Calculated properties

Formula & Symmetry & System & Method & Remark & Result & experimental value \\
\hline
cubic TiSrO$_3$ & - & - & r²SCAN0 & - & electronic permittivity 4.76 & electronic permittivity = 5.2 (perovskite) \\
AlTi$_2$C MAX phase & P6$_3$/mmc, #194 & - & OFR2 & - & elastic constant C33 292 GPa; elastic constant C44 118 GPa; elastic constant C66 127 GPa & - \\
α-GaTe & - & geometry optimized at the r²SCAN-D4 level & DFT-r2SCAN & - & electronic permittivity 8.48 & electronic permittivity = 6.2 \\
Zn$_2$Ca & Imma, #74 & - & DFT-r2SCAN & - & cohesive energy 2.00 eV per atom & - \\
CaCu5-type LaNi5 & P6/mmm & - & LAK & - & volume 15.0 Å³ per atom & volume = 14.42 Å³/atom (diffraction) \\
NiLuC$_2$ & Amm2, #38 & - & r²SCAN+D4 & - & energy of formation -0.42 eV per atom & - \\
B2 IrLu & Pm$\bar{3}$m, #221 & - & BLYP & - & lattice constant a 3.411 Å & a = 3.33 Å (CsCl type) \\
GaBr$_3$ & P2$_1$/c, #14 & - & BLYP & it relaxed far from the starting structure & lattice constant a 14.423 Å; lattice constant b 10.450 Å; lattice constant c 19.526 Å; cell angle β 110.82 degrees & - \\
NdTe$_2$ & P4/nmm, #129 & - & r²SCAN0 & - & volume 30.7 Å³ per atom & volume = 29.30 Å³/atom (diffraction) \\
Pb4V2O4(Se2O5)(SeO3)4 & Fdd2 & - & DFT (LDA) & - & energy of formation -1.50 eV per atom & - \\
AlTi$_2$N & P6$_3$/mmc, #194 & - & vdW-DF-cx & - & isotropic shear modulus 124 GPa; isotropic Young's modulus 296 GPa; isotropic Poisson's ratio 0.199; elastic constant C11 326 GPa; elastic constant C12 72.3 GPa; elastic constant C13 95.4 GPa & shear modulus = 112 GPa (ultrasonic pulse echo), Young's modulus = 277 GPa (ultrasonic pulse echo), Poisson's ratio = 0.18 (MAX phase, hexagonal) \\
BeI$_2$ & I4$_1$/acd, #142 & - & DFT-PBEsol & - & volume 33.8 Å³ per atom & volume = 33.01 Å³/atom (diffraction) \\
TaPbSe$_2$ & P$\bar{6}$m2, #187 & - & LAK & - & volume 26.0 Å³ per atom & volume = 23.96 Å³/atom (diffraction) \\
orthorhombic GaLiS$_2$ & - & - & revPBE+D3 & - & lattice constant a 6.454 Å; lattice constant b 7.715 Å; lattice constant c 6.170 Å & a = 6.513, b = 7.863, c = 6.218 Å (orthorhombic Pna21, single crystal, X-ray diffraction, on the paper's own axes) \\
perovskite YTiO3 & Pnma & - & HSE06+D3 & the highest of several in any direction & LO phonon at Γ 711 cm⁻¹ & - \\
H3PO4 & P21/c & - & LAK & - & energy of formation -1.62 eV per atom & formation enthalpy = -306.2 kcal/mol (relative to white phosphorus) \\
IrS2 & Pnma & - & DFT (LDA) & - & calculated band gap 0.47 eV & optical gap = 0.9 eV (298 K) \\
EuZn$_2$P$_2$ & P-3m1, trigonal & - & rev-vdW-DF2 & - & net moment 1.40 μB per atom & saturation moment per atom = 1.4 μB (trigonal anti-La2O3 (CaAl2Si2) type, single crystal, in a saturating field, magnetisation versus field) \\
ThCr2Si2-type BaPd2As2 & I4/mmm & - & DFT-r2SCAN & - & lattice constant a 4.500 Å; lattice constant c 10.506 Å & a = 4.486, c = 10.315 Å (high-temperature form, ThCr2Si2 type) \\
chalcopyrite AgGaSe2 & I-42d & - & DFT-r2SCAN & - & lattice constant a 6.013 Å; lattice constant c 11.008 Å & a = 5.98 Å (chalcopyrite, 300 K) \\
Ti3GeC2 & P63/mmc & - & B3LYP & - & elastic constant C33 321 GPa; elastic constant C44 123 GPa; elastic constant C66 122 GPa & - \\
awaruite (Ni$_3$Fe) & - & - & B3LYP & - & isotropic shear modulus 72.0 GPa; isotropic Young's modulus 189 GPa; isotropic Poisson's ratio 0.314; elastic constant C11 217 GPa; elastic constant C12 145 GPa; elastic constant C13 145 GPa & C11 = 250.8 GPa (rectangular parallelepiped resonance), C12 = 148 GPa (298 K) \\
half-Heusler CoHfSb & - & - & DFT-r2SCAN & - & lattice constant a 6.021 Å & a = 6.04 Å \\
NbCuK$_2$S$_4$ & Fddd, #70 & - & r²SCAN0 & - & lattice constant a 5.564 Å; lattice constant b 13.201 Å; lattice constant c 23.149 Å & a = 5.585, b = 13.132, c = 23.126 Å (diffraction, on the paper's own axes) \\